First-principles data

MoB (I41/amd), at 10 GPa
functional: HSE06
calculated E_gap: 0.00 eV
experiment: MoB (α, I41/amd) at ambient pressure: band gap = 0 eV (metallic, no gap)

Zn2NiO3 (P-3m1)
functional: rigid-ion Morse (force field)
incompressibility: 192 GPa

BeMnTe2 (I-42d)
functional: HSE06
remark: not the ground state
crystal density: 4.892 g cm⁻³
mean NN distance: 2.535 Å
a-axis lattice constant: 6.092 Å
unit-cell parameter c: 11.68 Å
mean Mn-site bond distance (CN = 4): 2.760 Å

MgAl2Ga (I-4m2)
functional: LDA
calculated E_gap: 0.00 eV

C2I4O2Pt2 (C2/c), (001) biaxial strain, ε = -1.5%
functional: rVV10
total energy per atom referenced to zero strain: 0.470 meV atom⁻¹
average of the two in-plane principal stresses (tension taken as positive): -0.172 GPa

D023 MnPd3 (I4/mmm), -3% biaxial strain in the (001) plane
functional: r2SCAN
cell volume per atom: 14.7 Å³/atom
experiment: unstrained MnPd3 (I4/mmm): volume = 14.83 Å³/atom (diffraction)

Sc6MnAs2 (P-62m)
functional: PBEsol
near-Fermi-level density of states (DOS, window half-width ≈ 0.2 eV): 0.742 states/eV per atom

La2ScFeO6 (P-6m2)
functional: HSE06
direction-averaged hole mass m_h (harmonic mean): 1.167 m0
maximum spin magnetic moment on a single atom: 4.161 μ_B

VPdAu (Pmmm), uniaxially strained by +2% along [001]
functional: PET-OMat-S (machine-learned potential)
cell volume per atom: 15.4 Å³/atom

Sc4CSeS2 (P-1), (001) biaxial strain, ε = +2.4%
functional: HSE06
near-Fermi-level density of states (DOS, window half-width ≈ 0.4 eV): 0.263 states/eV per atom
total energy per atom referenced to zero strain: 13.10 meV atom⁻¹
average of the two in-plane principal stresses (tension taken as positive): 4.943 GPa

ordered Sr0.5Ca1.5ZnNAs (Pm)
functional: HSE06
calculated E_gap: 1.51 eV

InBPSb (P3m1)
functional: SevenNet-0 (machine-learned potential)
enthalpy of formation: 0.19 eV per atom

Cs2SeS2 (Cmc21), -3% uniaxial strain along [001]
functional: M06-2X
calculated minimum direct energy gap: 4.464 eV

tetragonal SrCuO2, P = 8 GPa
functional: OFR2
calculated E_gap: 0.00 eV
experiment: SrCuO2 (phase not stated) at ambient pressure: optical gap = 1.8 eV

Sc2FeAlC (P4/mmm), P = 3 GPa
functional: PBEsol
cell volume per atom: 14.4 Å³/atom

ordered Cd0.125Mg0.875S0.75Se0.25 (P3m1)
functional: r2SCAN
crystal density: 2.759 g cm⁻³
mean NN distance: 2.468 Å
a-axis lattice constant: 4.073 Å
unit-cell parameter c: 26.51 Å
mean Mg-site bond distance (CN = 4): 2.486 Å

SrCaSb4O8 (Cm)
functional: DD-RSH-CAM
onset energy of strong light absorption (abs. coeff. 10/μm): 5.194 eV
reflectance at 589 nm: 10.66 %
refractive index at a wavelength of 589 nm: 1.970
extinction coefficient κ (λ = 589 nm): 0.000
refractive index at a wavelength of 193 nm: 2.325
extinction coefficient κ (λ = 193 nm): 0.787

VNi2Si2 (I4/mmm)
functional: HSE06
remark: doubtful: it includes the strain energy of another functional's geometry
enthalpy of formation: -0.50 eV per atom

FeZnPb2O6 (R3), uniaxially strained by +3% along [0001], zero transverse strain
functional: r2SCAN
near-Fermi-level density of states (DOS, window half-width ≈ 0.2 eV): 0.172 states/eV per atom
spin polarisation near the Fermi level: -81.32 %
maximum spin magnetic moment on a single atom: 3.984 μ_B
total energy per atom referenced to zero strain: 6.128 meV atom⁻¹
σ_uniaxial (tensile > 0): 5.557 GPa

TiV2CrN4 (Cmmm)
functional: PET-OMat-S (machine-learned potential)
incompressibility: 263 GPa

Ta5W4Al (P4/mmm)
functional: rVV10
remark: doubtful: it includes the strain energy of another functional's geometry
enthalpy of formation: -0.10 eV per atom

TaSn2 (Fddd)
functional: optB88-vdW
calculated E_gap: 0.00 eV

Y4SnAsS2 (P2/m)
functional: HSE06
incompressibility: 76 GPa

Sr3GeH2 (Cmcm)
functional: PET-OMat-S (machine-learned potential)
enthalpy of formation: -0.50 eV per atom

Se (C2/m)
functional: rev-vdW-DF2
cell volume per atom: 22.8 Å³/atom
experiment: Se (P21/c): volume = 28.47 Å³/atom (173 K, diffraction)

LaYMn4Si4 (Cmmm)
functional: mBEEF
near-Fermi-level density of states (DOS, window half-width ≈ 0.2 eV): 0.586 states/eV per atom
spin polarisation near the Fermi level: -40.61 %
maximum spin magnetic moment on a single atom: 2.512 μ_B

Ag2CdSiO4 (I-4)
functional: MACE-MPA-0 (machine-learned potential)
cell volume per atom: 13.9 Å³/atom

Cd4MnPd5 (P4/mmm), no spin
functional: r2SCAN
remark: doubtful: it includes the strain energy of another functional's geometry
energy difference ΔE with respect to the ferromagnetically initialised state: 2658 meV per Mn atom

LiCdI3 (C2/m)
functional: r2SCAN+D3(BJ)
calculated E_gap: 3.04 eV

Sr3Al2Sn4 (C2/m)
functional: HISS
near-Fermi-level density of states (DOS, window half-width ≈ 0.2 eV): 0.045 states/eV per atom

NbW3S7Se (P3m1)
functional: SCAN
near-Fermi-level density of states (DOS, window half-width ≈ 0.4 eV): 0.203 states/eV per atom

Cr4Mo (R-3m)
functional: r2SCAN
calculated E_gap: 0.00 eV